Calculated properties

r²SCAN gives AlO₃Sm perovskite a static εr of 19. In experiments on it, the static permittivity is 19. LDA gives rock-salt ILi a static εr of 13. In experiments on it, the static permittivity is 16.85. RPBE gives Ga₂S₄Sr (Fddd, #70) a static εr of 10. In the lab, it shows a static permittivity of 14 (orthorhombic). HSE gives MgGa2S4 (C2/c) a static εr of 9. revPBE+D3 predicts that trirutile O₆Ta₂Zn has a static εr of 42. In the lab, O6Ta2Zn (Pbcn) shows a static permittivity of 37.6 (ceramic, microwave frequency). RPBE predicts that ceria (CeO₂) has a static εr of 35. As measured, it has a static permittivity of 26 (cubic). r²SCAN+U, with HSE06's ε∞ predicts that TbMnO3 (Pnma) has a static εr of 17. In experiments on it, the static permittivity is 19.85 (single crystal, along c, 5 K, infrared reflectivity). HSEsol predicts that Ca₂MgO₇Si₂ (P-42₁m, #113) has a static εr of 11. When it is measured, the static permittivity is 7.97 (along c, two-terminal capacitance at 1 MHz). B3LYP predicts that B₄C (Cm, #8) has a static εr of 7. As measured, B4C (rhombohedral, R-3m) has a static permittivity of 10. r²SCAN gives trigonal Se (P3₂21, #154) a static εr of 9. Measurements on Se (P3221) find a static permittivity of 8.5 (trigonal). HSE predicts that alpha-Bi₂Mo₃O₁₂ has a static εr of 21. As measured, it has a static permittivity of 19 (ceramic, at microwave frequency). r²SCAN+rVV10 predicts that double perovskite Ca₂InNbO₆ has a static εr of 25. As measured, Ca(In0.5Nb0.5)O3 (alloy, perovskite) has a static permittivity of 30 (ceramic, microwave frequency). revPBE predicts that chalcopyrite CdGeP₂ (I-42d, #122) has a static εr of 16. When CdGeP2 (I-42d) is measured, the static permittivity is 12.02 (chalcopyrite). HSEsol predicts that zinc-blende GaP (F-43m) has a static εr of 11. Measurements on it find a static permittivity of 11.1 (zincblende, 300 K). HSE predicts that rock-salt BaS has a static εr of 13. When BaS (Fm-3m) is measured, the static permittivity is 11.3. r²SCAN+rVV10, with HSE06's ε∞ predicts that BaY2CuO5 (Pnma) has a static εr of 17. Experimentally, it has a static permittivity of 9.4 (ceramic, microwave frequency). RPBE gives ClK a static εr of 7. Measurements on it find a static permittivity of 4.75 (298 K). PBE+D3 predicts that alpha-BeO has a static εr of 7. When BeO (P63mc) is measured, the static permittivity is 6.7 (at 1 GHz). r²SCAN+D4 gives Ruddlesden-Popper Sr2TiO4 (I4/mmm) a static εr of 55. Experimentally, Sr2TiO4 (I4/mmm) has a static permittivity of 37.4 (Ruddlesden-Popper n=1, ceramic, 300 K, dielectric measurement). revPBE predicts that orthorhombic AlGdO₃ has a static εr of 22. Experiment gives it a static permittivity of 19.5 (orthorhombic, microwave frequencies). HSE06+D3 gives spinel CdCr₂O₄ (Fd-3m, #227) a static εr of 9. r²SCAN gives BaF₄Mg (Cmc2₁, #36) a static εr of 10. In the lab, BaF4Mg (Cmc21) shows a static permittivity of 10 (film). r²SCAN+D4 predicts that alpha-GeSe (Pnma) has a static εr of 18. r²SCAN gives α-AlF₆Na₃ a static εr of 6. Experimentally, AlF6Na3 (P21/c) has a static permittivity of 6 (bulk value). HSE gives chlorargyrite (AgCl) a static εr of 14. In the lab, AgCl (Fm-3m) shows a static permittivity of 12.3 (rock salt (B1), at 1 MHz). revPBE+D3 gives monoclinic GaTe (C2/m, #12) a static εr of 14. Experiment gives it a static permittivity of 9.66 (monoclinic, in the basal plane). r²SCAN+rVV10 predicts that BIBO (B₃BiO₆) has a static εr of 9. Experiment gives B3BiO6 (C2) a static permittivity of 13.8 (α, single crystal, 298 K, eps33 component, constant stress, impedance method). r²SCAN+D4 gives α-MoNa₂O₄ a static εr of 6. When it is measured, the static permittivity is 4.1 (α, ceramic, at 13.394 GHz, sintered at 660 °C). r²SCAN+U, with HSE06's ε∞ predicts that trirutile CoO₆Ta₂ has a static εr of 31. In experiments on CoO6Ta2 (P42/mnm), the static permittivity is 29 (ceramic, at microwave frequency). HSEsol gives zinc-blende InSb (F-43m) a static εr of 16. In the lab, it shows a static permittivity of 17 (298 K). RPBE predicts that rock-salt SrS (Fm-3m) has a static εr of 13. In the lab, SrS (Fm-3m) shows a static permittivity of 9.4. PBE0 predicts that h-InO₃Y has a static εr of 12. Experimentally, InO3Y (P63cm) has a static permittivity of 10 (295 K, impedance spectroscopy).